First-principles data

Formula  Symmetry  System  Functional  Remark  Result  experimental value
F6 Rb3 Rh1  P-1, No. 2  neutral rubidium monovacancy (VRb) (6-fold site), 30-atom host supercell, chemical potentials taken from the elemental phases  HSE  doubtful: it includes the strain energy of another functional's geometry  formation energy E_f 4.42 eV  -
Cl6 Cs2 Se1  Fm-3m, No. 225  -  GGA-PBEsol  -  V/N 30.0 Å³ per atom  volume = 30.00 Å³/atom (diffraction)
Pt2NiAg  P4/mmm  (110) surface, 7.7 Å film  optPBE-vdW  -  density of states within about 0.2 eV of the Fermi energy 1.264 states/eV per atom; DOS spin polarization near EF -50.67 %; largest local magnetic moment (spin contribution) 0.773 μB  -
Ca1 O2  Pa-3, No. 205  -  GGA-PBEsol  -  formation energy from the elements -2.04 eV atom⁻¹  Ca1 O2 (I4/mmm): formation enthalpy = -157.5 kcal/mol, or -2.277 eV/atom
S1 Se2  P1, No. 1  neutral antisite selenium on the sulfur sublattice (SeS) (site 1 of 2), S-rich case, periodic cell with 36 atoms  rev-vdW-DF2  -  formation energy E_f 0.07 eV  -
Mg3 O7 Zn4  C2, No. 5  fluorine atom occupying an oxygen lattice site (FO) (site 3 of 4), 1 of 14 replaced  r²SCAN  -  substitution energy E_sub 0.56 eV  -
(11-20) ordered RhZn₂Ge₀.₅Si₀.₅ surface  P-6m2, No. 187  d_slab = 6.1 Å  HSE  -  calculated VBM–CBM gap 0.00 eV  -
Na1 O7 P2 Y1  P2₁, No. 4  zinc atom occupying a sodium lattice site (ZnNa), 1 of 4 replaced  GGA-PBEsol  -  cell parameter a 7.101 angstrom; cell length b 5.346 angstrom; cell parameter along the c axis 8.704 angstrom; average nearest-neighbor distance at the 6-coordinate dopant site 2.599 angstrom; relative change in mean atomic volume 0.373 %  -